Q: What does r2SCAN+rVV10 give for monoclinic AlBSF4 (No. 14)?
A: The cell volume per atom is 13.6 Å3/atom.

Task: estimate the r²SCAN result for orthorhombic Rh2PdSi3 (No. 62).
Answer: cell volume per atom 14.1 Å3/atom

Q: What does r2SCAN+rVV10 give for BaSn2Sb2 (P63/mmc)?
A: The cell volume per atom is 33.9 Å3/atom.

Task: estimate the r²SCAN result for CrAgAl2 (P4/nmm).
Answer: cell volume per atom 15.7 Å3/atom

Q: What does r2SCAN+rVV10 give for monoclinic Fe3Sb2 (No. 12)?
A: The cell volume per atom is 19.0 Å3/atom.

Task: estimate the r²SCAN result for ScIrB (C2/m) (no spin).
Answer: cell volume per atom 13.4 Å3/atom

Task: estimate the r2SCAN+U+rVV10 result for triclinic CoCO3F (No. 2).
Answer: cell volume per atom 11.4 Å3/atom

Q: What does PBEsol give for orthorhombic ZrTaCo2 (No. 59)?
A: The cell volume per atom is 14.7 Å3/atom.

Task: estimate the r²SCAN result for orthorhombic HgMnS2 (No. 33).
Answer: cell volume per atom 23.5 Å3/atom

Q: What does r²SCAN give for orthorhombic Ti2Si5 (No. 63)?
A: The cell volume per atom is 14.8 Å3/atom.

Q: What does r²SCAN give for orthorhombic Ca2Fe2TaN5 (No. 36)?
A: The cell volume per atom is 13.8 Å3/atom.

In experiments on ZnMoO4 (P-1), the volume is 14.27 Å³/atom (diffraction).
Q: What does r²SCAN give for tetragonal ZnMoO4 (No. 82) (no spin)?
A: The cell volume per atom is 24.3 Å3/atom.

Q: What does r2SCAN+rVV10 give for K2TeSe3 (P21/c)?
A: The cell volume per atom is 34.6 Å3/atom.

Task: estimate the r²SCAN result for monoclinic Cu2HfO5 (No. 11).
Answer: cell volume per atom 11.0 Å3/atom

Q: What does r²SCAN give for orthorhombic NiInGe (No. 64)?
A: The cell volume per atom is 16.9 Å3/atom.

Task: estimate the r2SCAN+U result for monoclinic YPtCrO5 (No. 14).
Answer: cell volume per atom 11.3 Å3/atom